Hf₃C₂ [R3m] by HISS → theoretical band gap E_g 0.0 eV
Ti₂Pt₂Ni₂InAl [P4̄m2], under an applied pressure of 9 GPa by optB88-vdW → theoretical band gap E_g 0.0 eV
BaNi2As2 [C2/m] by optB86b-vdW → theoretical band gap E_g 0.0 eV [experiment: band gap 0 eV (a metal, no gap)]
Sc₄N₂SbTe [P6̄m2] by HSE06 → theoretical band gap E_g 0.0 eV
ZrNb₄VN₆ [R3] by HISS → theoretical band gap E_g 0.0 eV
HfZrSi2O8 [I-4], +1.2% biaxial strain in the (001) plane by HSE06 → theoretical band gap E_g 6.0 eV
BaCuGaGe₂ [I4̄m2], cell parameters taken from BaAgGaGe₂ by HSEsol → theoretical band gap E_g 0.0 eV
Zr₄RuAlN₂ [P6̄m2] by PBEsol+DMFT → theoretical band gap E_g 0.0 eV
Mo₃Cr [Immm] by HSE06 → theoretical band gap E_g 0.0 eV
BeCuF4 [P21/c] by HSE06 (remark: doubtful: two programs disagree under PBEsol) → theoretical band gap E_g 4.7 eV
C2H2O4 [P21/c] by PBEsol+D3(BJ) → theoretical band gap E_g 3.2 eV
defect chalcopyrite manganese thiogallate by mBJ → theoretical band gap E_g 2.5 eV [experiment: band gap 3.75 eV (single crystal, along c, spectroscopic ellipsometry)]
NbPd2 [Immm], at 4 GPa by LDA → theoretical band gap E_g 0.0 eV
ErLuV₂O₈ [I4̄] by DD-RSH-CAM → theoretical band gap E_g 5.2 eV [experiment: Lu0.5Er0.5VO4 (alloy, I41/amd): band gap 3.68 eV (diffuse reflectance)]
Au3AgZn2 [P4/mmm], on the lattice of Au3AgCu2 by HLE17 → theoretical band gap E_g 0.0 eV
In₃NAsSb [P3m1], -1% uniaxial deformation along [11̄00] by HSE12 → theoretical band gap E_g 0.0 eV
SrO2 [Cmcm], -1% uniaxial strain along [100] by PBEsol → theoretical band gap E_g 2.5 eV
LiAgZnSiSe₄ [I4̄] by r2SCAN → theoretical band gap E_g 1.5 eV
scheelite-type hafnium germanate, +2.4% strain along the [100] axis, no transverse cell relaxation by TASK → theoretical band gap E_g 5.5 eV
CsLaTe₂ [R3̄m] by HSEsol → theoretical band gap E_g 2.1 eV
Sc2InAlN4 [R3m] by HSE06 → theoretical band gap E_g 2.1 eV
Mg2CdZnSeS3 [Pm] by DD-r2SCANH → theoretical band gap E_g 3.8 eV
CdMoN₂ [P6₃/mmc] by HSE06 → theoretical band gap E_g 0.0 eV
HgZnS₂ [P3m1] by HSE06 → theoretical band gap E_g 1.5 eV